Compound & Space group & Case & Method & Remark & Result & measured \\
\hline
LaAuGe & P63mc & - & r2SCAN & - & phonon energy at 50% accumulation of the 77 K electrical resistivity 11 meV & - \\
CuSnSbSe$_{3}$ & P2$_{1}$/m & electrons & HSE06 + spin-orbit coupling & - & Seebeck coefficient S at T = 600 K and doping concentration 1e+18 cm⁻³ -595 μV/K; Seebeck coefficient S at T = 600 K and doping concentration 1e+19 cm⁻³ -441 μV/K; Seebeck coefficient S at T = 600 K and doping concentration 1e+20 cm⁻³ -251 μV/K; Seebeck coefficient S at T = 600 K and doping concentration 1e+21 cm⁻³ -86 μV/K & - \\
alpha-MnAs & P6$_{3}$/mmc & - & r2SCAN & - & maximum phonon frequency 269 cm^-1; mean vibrational frequency 162 cm^-1; Debye temp. (from avg. phonon frequency) 311 K; largest phonon band gap 0 cm^-1; phonon zero-point energy E$_{ZP}$ 30.2 meV atom⁻¹; c$_{v}$ at 298 K 0.363 kJ/(kg K) & - \\
SrS2 & I4/mcm & at 300 K & r2SCAN & - & median mean free path of heat carriers 22 nm; median heat-carrier speed 3.0 km s⁻¹; median relaxation time τ of the heat carriers 7.1 ps & - \\
orthorhombic SrPbO$_{3}$ & Pnma & electrons & r²SCAN + spin-orbit coupling & The undoped crystal's own electrons and holes change the coefficient by 10 μV/K or more up to 10¹⁸ per cm³ at 900 K, and the second set's often at heavier doping and lower temperature too. Those values hang on the gap, and on giving electrons and holes the same relaxation time. r2SCAN usually makes a gap too narrow. HSE06 gives these bands a gap of 1.36 eV & Seebeck coefficient S at T = 600 K and doping concentration 1e+18 cm⁻³ -516 μV/K; Seebeck coefficient S at T = 600 K and doping concentration 1e+19 cm⁻³ -320 μV/K; Seebeck coefficient S at T = 600 K and doping concentration 1e+20 cm⁻³ -142 μV/K & - \\
PNF$_{2}$ & Cmc2$_{1}$ & - & r²SCAN+rVV10 & without LO-TO splitting & highest Γ-point phonon frequency 1370 cm^-1 & - \\
MgZn3O4 & Cm & - & r2SCAN & - & orientationally averaged static dielectric constant ε(0) 8.0; average polar optical phonon (POP) energy 73 meV; average phonon energy 43 meV & - \\
NaDyNiWO$_{6}$ & P2$_{1}$ & - & r²SCAN+U & - & Ni a-axis RMS displacement at 298 K 0.066 Å; RMS atomic displacement (Ni, b axis, 298 K) 0.065 Å; Ni c-axis RMS displacement at 298 K 0.064 Å; W a-axis RMS displacement at 298 K 0.057 Å; RMS atomic displacement (W, b axis, 298 K) 0.056 Å; W c-axis RMS displacement at 298 K 0.056 Å & - \\
ZnAl$_{2}$Se$_{2}$S$_{2}$ & C2 & T = 300 K & r2SCAN & - & frequency at 50% cumulative lattice thermal conductivity 43 cm^-1; frequency at 90% cumulative lattice thermal conductivity 80 cm^-1 & - \\
K$_{2}$CuF$_{4}$ & Cmce & - & r2SCAN & - & √⟨u²⟩ per Cartesian component for K at 0 K 0.062 Å; √⟨u²⟩ per Cartesian component for Cu at 0 K 0.042 Å; √⟨u²⟩ per Cartesian component for F at 0 K 0.072 Å & - \\
Co(AsF$_{6}$)$_{2}$ & P$\bar{1}$ & - & HSE06 & - & optical dielectric constant 2.14; refr. index 1.46; n$_{max}$ − n$_{min}$ 0.013; reflectance in the transparent region below the gap 0.036; electronic part of the polarisability (α$_{el}$) 11.6 Å³ per formula unit & - \\
Hf$_{2}$Si & I4/mcm & T = 300 K & r2SCAN & metallic, and in good metals electrons carry most of the heat; the lattice part leaves out scattering by electrons, so may be too high & electronic part of the thermal conductivity at 300 K derived from the electrical resistivity via the W–F law 32 W/mK; κ$_{ph}$ 48 W/mK; isotopically pure lattice thermal conductivity 57 W/mK; phonon thermal conductivity for a grain size of 100 nm 17 W/mK; lattice heat diffusivity 23 mm²/s; volumetric specific heat at constant volume 2.06 MJ/(m³ K); C$_{v}$-weighted anharmonic phonon linewidth as % of frequency 0.15 & - \\
karrooite (MgTi$_{2}$O$_{5}$) & Cmcm & - & r2SCAN & without LO-TO splitting & highest Γ-point phonon frequency 790 cm^-1 & highest zone-centre phonon 784 cm⁻¹ (at room temperature, by Raman spectroscopy, on a powder) \\
SrSnF6 & Fm-3m & - & r2SCAN & - & hull distance 16 meV atom⁻¹; atomization energy per atom 4.61 eV/atom; D$_{calc}$ 3.17 g/cm3; SOC-corrected formation energy -3.316 eV/atom & - \\
AgMg2InTe4 & I-42m & - & r2SCAN & - & Mg rms vibrational amplitude per axis at 0 K 6.4 pm; Mg rms vibrational amplitude per axis at 300 K 14.3 pm; Ag rms vibrational amplitude per axis at 0 K 5.4 pm; Ag rms vibrational amplitude per axis at 300 K 17.7 pm; In rms vibrational amplitude per axis at 0 K 4.4 pm; In rms vibrational amplitude per axis at 300 K 13.1 pm & - \\
IrAsS & Pca2$_{1}$ & T = 600 K & r2SCAN & - & frequency ω at which the normalized cumulative κ$_{L}$ of 100 nm grains reaches 50% 95 cm^-1; frequency ω at which the normalized cumulative κ$_{L}$ of 100 nm grains reaches 90% 153 cm^-1 & - \\